DFT results

formula  space group  case  functional  remark  result  experiment
rhombohedral NiCoO₂  No. 166  -  GGA-PBE  doubtful  density of states within about 0.2 eV of the Fermi level 0.434 states/eV per atom  -
rhombohedral SrSn₂As₂  No. 166  biaxially strained by +1.6% in the (0001) plane, cell otherwise fixed  GGA-PBEsol  -  mean distance to the nearest neighbour 2.882 Å; shortest distance from Sn to its first shell of neighbours 2.817 Å; longest distance from Sn to its first shell of neighbours 2.817 Å  -
cubic ZrAg₅  No. 216  -  GGA-PBEsol  -  energy of formation 0.06 eV per atom  -
rhombohedral Sb₂S₃  No. 166  +1% biaxial strain parallel to (0001)  PBE+D3(BJ)  -  computed smallest direct gap 0.169 eV  unstrained Sb2S3 (Pnma): smallest direct gap = 1.72 eV (single crystal, optical absorption)
NbWTe4  -  sheet  PET-OMAD-S (machine-learned potential)  without LO-TO splitting  top optical phonon 263 cm⁻¹  -
FeCo3  Pmmm  -  GGA-PBE  -  density of states within about 0.2 eV of the Fermi level 0.952 states/eV per atom; mean Fermi velocity 3.169 10⁵ m/s; spin polarisation near the Fermi level -56.17 %; largest spin moment on one atom 2.493 μB  -
VSnSe₄  -  two-dimensional crystal  WC  -  density of states within about 0.2 eV of the Fermi level 0.498 states/eV per atom; spin polarisation near the Fermi level 58.97 %; largest spin moment on one atom 0.898 μB  -
tetragonal Sn₂GeSiO₈  No. 82  -  MACE-MPA-0+D3(BJ) (machine-learned potential)  -  energy of formation -2.06 eV per atom  -
CsCl-type RuAl  -  5 GPa  GGA-PBE  -  volume 13.2 Å³ per atom  RuAl (Pm-3m) at ambient pressure: volume = 13.39 Å³/atom (diffraction)
AuGaO2  P4mm  -  PBE+D3(BJ)  doubtful  density of states within about 0.2 eV of the Fermi level 0.330 states/eV per atom  -
WMoSe4  -  sheet, +2.25% uniaxial strain in its plane, at right angles to a shortest lattice vector, other dimensions held  GFN1-xTB (tight binding)  -  energy relative to the unstrained cell 4.371 meV/atom; uniaxial stress, positive in tension 1.900 N/m  -
rhombohedral BiTe₃  No. 160  -  PET-OMAD-S (machine-learned potential)  -  energy of formation 0.02 eV per atom  -
monoclinic SnGeSi₂O₈  No. 6  7.5 GPa  revPBE+D3(BJ)  -  computed band gap 2.42 eV  -
Sr3CaNb2O9  P-3m1  -  LDA  doubtful: it includes the strain energy of another functional's geometry  energy of formation -3.39 eV per atom  -
hexagonal Ca₃TaCAs₂  No. 187  -  MACE-MPA-0 (machine-learned potential)  -  energy of formation -0.32 eV per atom  -
orthorhombic NaLaHf₂O₆  No. 38  -  PBE0@PBE  -  computed smallest direct gap 6.687 eV  -
triclinic CsRb₂V₃O₆  No. 1  -  PBE+U  -  lattice constant a 6.717 Å; lattice constant b 8.320 Å; lattice constant c 8.841 Å  -
rhombohedral ScBiGa₂O₆  No. 146  -  GGA-PBE  -  elastic constant C13 70.87 GPa; elastic constant C33 184.5 GPa; elastic constant C44 52.09 GPa; Poisson's ratio (Hill average) 0.309; longitudinal speed of sound in a polycrystal 5.565 km/s; transverse speed of sound in a polycrystal 2.926 km/s  -
rhombohedral Ga₃Al₄P₇  No. 160  R3m atomic arrangement with 29% mixed pairs  LDA  doubtful: it includes the strain energy of another functional's geometry  energy relative to the R3m order with 43% unlike pairs -0.934 meV/atom  -
orthorhombic CuSc  No. 63  -  GGA-PBEsol  -  volume 17.1 Å³ per atom  CuSc (Pm-3m): volume = 17.26 Å³/atom (diffraction)
cubic Sb  No. 229  -  LDA  -  elastic constant C44 29.66 GPa; Poisson's ratio (Hill average) 0.345; longitudinal speed of sound in a polycrystal 3.615 km/s; transverse speed of sound in a polycrystal 1.758 km/s; elastic Debye temperature 198.6 K  Sb (R-3m): Debye temperature = 200 K (calorimetric, heat capacity Debye fit); Sb (rhombohedral, R-3m): Poisson's ratio = 0.33 (polycrystal, derived from measured elastic moduli), longitudinal speed of sound = 3140 m/s, or 3.14 km/s (293 K); Sb (α-As type, R-3m): transverse speed of sound = 1800 m/s, or 1.8 km/s
tetragonal Ba₃SnTi₂O₉  No. 123  -0.5% biaxial strain parallel to (100)  PBE0+D3(BJ)-ATM  -  computed band gap 3.95 eV  -
monoclinic Na₈Ti₃SnO₁₂  No. 5  4 GPa  LDA  -  computed smallest direct gap 2.999 eV  -
monoclinic Ga₂BiAlO₆  No. 8  -  HSE  -  computed band gap 3.16 eV  -
Ga2In3AlN6  Amm2  -  GGA-PBEsol  -  volume 10.9 Å³ per atom  -
tetragonal Lu₂RuFeSi₂  No. 115  -  TPSS  doubtful: it includes the strain energy of another functional's geometry  energy of formation -0.73 eV per atom  -
monoclinic ordered Ga₁.₅Al₀.₅O₃  No. 8  ε_[001] = +0.75%, uniaxial  GGA-PBEsol  -  mean electron mass 0.25 electron masses  -
fcc Ag  -  -  AM05  -  elastic constant C44 54.07 GPa; Poisson's ratio (Hill average) 0.361; longitudinal speed of sound in a polycrystal 3.876 km/s; transverse speed of sound in a polycrystal 1.808 km/s; elastic Debye temperature 237.4 K  C44 = 46.1 GPa (single crystal), Poisson's ratio = 0.38 (298 K), longitudinal speed of sound = 3.686 km/s (298 K), transverse speed of sound = 1690 m/s, or 1.69 km/s (fcc), Debye temperature = 215 K (representative value)
tetragonal KInClBr  No. 99  -1% biaxial strain parallel to (100)  GGA-PBEsol  -  energy relative to the unstrained cell 1.225 meV/atom; mean in-plane stress, positive in tension -0.515 GPa  -
Be2NiAgAl2  Pm  at 12 GPa  GGA-PBE  -  density of states within about 0.4 eV of the Fermi level 0.293 states/eV per atom  -
hexagonal ordered CdS₀.₅Se₀.₅  No. 186  -  PET-MAD-S 1.6 (machine-learned potential)  without LO-TO splitting  top optical phonon 283 cm⁻¹  -
hexagonal Co₆AgNi  No. 187  -  r²SCAN  -  density of states within about 0.2 eV of the Fermi level 0.567 states/eV per atom; spin polarisation near the Fermi level -55.06 %; largest spin moment on one atom 1.927 μB  -